compound	space group	measured	functional	V/N [Å³ per atom]
Ca$_{2}$BiCl	R$\bar{3}$m, rhombohedral	-	r2SCAN+rVV10	30
SrAg2Ge2	I4/mmm	volume 21.49 Å³/atom (diffraction)	r²SCAN	22
BaCu$_{2}$Sn$_{2}$	I4/mmm, tetragonal	-	r²SCAN	24
SrAg2Sn2	I4/mmm	volume 25.58 Å³/atom (diffraction)	r²SCAN	26